Calculations on TaRu$_{3}$Al$_{2}$ (P4/mmm) with HSE12s yield a density of states within about 0.4 eV of the Fermi energy of 0.230 states/eV per atom.
With GGA-PBEsol, we obtain for the CuInSn(110) surface (F-43m) (slab thickness = 17.8 Å) a surface energy of 0.69 J m⁻².
With DFT-LDA, we obtain for the Ba$_{2}$SrS$_{3}$(10-10) surface (P-3m1) (slab thickness = 7.6 Å) (remark: doubtful: it includes the strain energy of another functional's geometry) a surface energy of 0.98 J m⁻².
With HSE, we obtain for a sheet of CoTeMoO$_{6}$ (P2$_{1}$2$_{1}$2) (1 ML) (remark: not the ground state) a calculated E$_{gap}$ of 3.39 eV.
Calculations on substitutional As on the S site (next to 4 Bi) in SrBi$_{2}$S$_{4}$ (Cmcm) (6.25% As-doped) with r²SCAN yield a total magnetization of the cell of 1 μB and a highest spin magnetic moment among all atomic sites of 0.579 μB.
Calculations on TiSe$_{2}$O$_{6}$ (P2$_{1}$/c) with r²SCAN yield an optical transition energy (median) of 6.651 eV.
With GGA-PBEsol, we obtain for the (11-20) facet of Mg-La-Sc-Pd compound MgLaSc2Pd4 (R-3m, No. 166) (slab thickness = 4.6 Å) a density of states within about 0.2 eV of the Fermi energy of 0.740 states/eV per atom.
Calculations on substitutional Fe on the Ni site in NiSnO$_{3}$ (R3c) (site fraction 1/8) with r²SCAN (remark: doubtful: the moment doesn't fit the electron count, so bands are partly filled on this k-mesh) yield a total magnetization of the cell of 2.156 μB and a highest spin magnetic moment among all atomic sites of 3.731 μB.
Calculations on the MgZn$_{3}$S$_{4}$(010) surface (Cm) (slab thickness = 5.8 Å) with HISS yield a calculated E$_{gap}$ of 4.45 eV. In the lab, Zn0.75Mg0.25S (alloy, P63mc) shows a band gap of 3.95 eV (film, 300 K, optical transmission).
Calculations on substitutional S on the O site (site 1 of 3) in Cd$_{2}$Mn$_{3}$O$_{8}$ (C2/m) (site fraction 1/16) with r²SCAN (remark: not the ground state) yield a lattice parameter a of 10.72 Å, a lattice parameter b of 5.850 Å, a c-axis lattice parameter of 5.020 Å, an average distance from the impurity site to the 3 nearest atoms of 2.295 Å and a ΔV/V (per-atom volumes) of 3.580 %.
With HSEsol, we obtain for a (110) film of MoPtPd (about 11 Å thick (on the ordered crystal's own axes), with Au for the outermost Pd) a calculated E$_{gap}$ of 0.00 eV.
Calculations on a neutral Al-on-Co antisite in YCoAl5 (P4/mmm) (28-atom cell, from the pure elements) with SevenNet-0 (machine-learned potential) yield a formation energy of 2.34 eV.
Calculations on a neutral C-site vacancy in TaMo$_{3}$CN$_{3}$ (P3m1) (32-atom supercell, referenced to the pure elements) with GGA-PBEsol yield a formation energy of 2.16 eV.
With GW (G0W0 from r2SCAN), we obtain for HgB2SnO6 (R-3) a calculated max. energy gap near E$_{F}$ of 3.767 eV and a calculated gap between the highest occupied and lowest unoccupied levels of 3.767 eV.
With r²SCAN, we obtain for Ti$_{3}$Pd$_{5}$ (P4/mmm) a density of states within about 0.4 eV of the Fermi energy of 0.700 states/eV per atom.
Calculations on the CaScCu$_{2}$Ge$_{2}$(11-20) surface (P-3m1) (slab thickness = 6.3 Å) with r²SCAN yield a density of states within about 0.2 eV of the Fermi energy of 0.662 states/eV per atom.